Computed values

r2SCAN meta-GGA run on hcp Ru in P63/mmc, No. 194, uniaxial [1-100] strain of +1% (remark: without LO-TO splitting) finished: highest Γ-point phonon frequency = 259 cm-1
SevenNet-0 (machine-learned potential) run on tetragonal RbClF in I4/mmm, No. 139 (remark: without LO-TO splitting) finished: highest Γ-point phonon frequency = 369 cm-1
DFT (PBEsol) run on rhombohedral KLi2P in R-3m, No. 166 (remark: without LO-TO splitting) finished: highest Γ-point phonon frequency = 460 cm-1
BLYP+D3(BJ) run on HgO in P3221, +4.5% biaxial strain in the (11-20) plane, other dimensions held (remark: without LO-TO splitting) finished: highest Γ-point phonon frequency = 568 cm-1
PET-OMat-S (machine-learned potential) run on monoclinic Zr2CoSi2 in C2/m, No. 12, uniaxial [100] strain of -2% (remark: without LO-TO splitting) finished: highest Γ-point phonon frequency = 411 cm-1
PET-MAD-S 1.6 (machine-learned potential) run on In4P3As in P3m1, +0.8% uniaxial strain along [0001] (remark: without LO-TO splitting) finished: highest Γ-point phonon frequency = 326 cm-1
DFT (PBEsol) run on hexagonal Y2Ni2GeSi in P-6m2, No. 187, with the lattice vectors of La2Ni2GeSi (remark: without LO-TO splitting) finished: highest Γ-point phonon frequency = 305 cm-1
r2SCAN meta-GGA run on rhombohedral Ir4Ni in R-3m, No. 166, (0001) plane strained biaxially by -2% (remark: without LO-TO splitting) finished: highest Γ-point phonon frequency = 262 cm-1
MACE-MPA-0 (machine-learned potential) run on triclinic Sr2WCO6 in P-1, No. 2 (remark: without LO-TO splitting) finished: highest Γ-point phonon frequency = 670 cm-1
HSE06 hybrid DFT run on orthorhombic Zr3Ga5 in Pmmm, No. 47, with the lattice vectors of Ti3Ga5 (remark: without LO-TO splitting) finished: highest Γ-point phonon frequency = 312 cm-1
r2SCAN meta-GGA run on orthorhombic In3AlP3Sb in Pmm2, No. 25, (100) plane strained biaxially by +3% (remark: without LO-TO splitting) finished: highest Γ-point phonon frequency = 353 cm-1
DFT (PBEsol) run on SnPb3C2Ge2 in Pmm2 (remark: without LO-TO splitting) finished: highest Γ-point phonon frequency = 475 cm-1
DFT (PBEsol) run on orthorhombic Ba5P4 in Cmce, No. 64 (remark: without LO-TO splitting) finished: highest Γ-point phonon frequency = 370 cm-1
HSE06+D3 run on NO2 in Im-3 (remark: without LO-TO splitting) finished: highest Γ-point phonon frequency = 1935 cm-1 [lab value: highest zone-centre phonon = 1724 cm⁻¹ (Raman)]
HISS run on tetragonal In2PdNi in P4/mmm, No. 123 (remark: without LO-TO splitting) finished: highest Γ-point phonon frequency = 194 cm-1
r2SCAN meta-GGA run on orthorhombic VS in Pnma, No. 62 (remark: without LO-TO splitting) finished: highest Γ-point phonon frequency = 405 cm-1
r2SCAN meta-GGA run on rhombohedral W2TiSi2C5 in R3m, No. 160, +3% strain along [0001], no Poisson relaxation (remark: without LO-TO splitting) finished: highest Γ-point phonon frequency = 751 cm-1
DFT (PBEsol) run on tetragonal Zr2PdSb3 in P-4m2, No. 115 (remark: without LO-TO splitting) finished: highest Γ-point phonon frequency = 197 cm-1
SevenNet-0 (machine-learned potential) run on hexagonal Zr2MoC in P-6m2, No. 187 (remark: without LO-TO splitting) finished: highest Γ-point phonon frequency = 519 cm-1
r2SCAN meta-GGA run on rhombohedral InGaPSb in R3m, No. 160, with the lattice vectors of InAlPSb (remark: without LO-TO splitting) finished: highest Γ-point phonon frequency = 319 cm-1
GFN1-xTB (tight binding) run on zinc blende InN, (001) plane strained biaxially by -1.6% (remark: without LO-TO splitting) finished: highest Γ-point phonon frequency = 432 cm-1 [lab value: InN (F-43m): highest zone-centre phonon = 457 cm⁻¹ (film, Raman scattering)]
MACE-MPA-0 (machine-learned potential) run on monoclinic Na2In2TeSe3 in C2, No. 5 (remark: without LO-TO splitting) finished: highest Γ-point phonon frequency = 198 cm-1
PET-OMat-S (machine-learned potential) run on tetragonal LaAsO4 in I41/amd, No. 141 (remark: without LO-TO splitting) finished: highest Γ-point phonon frequency = 807 cm-1
PET-MAD-S 1.6 (machine-learned potential) run on tetragonal TiSi3C4 in P-4m2, No. 115 (remark: without LO-TO splitting) finished: highest Γ-point phonon frequency = 879 cm-1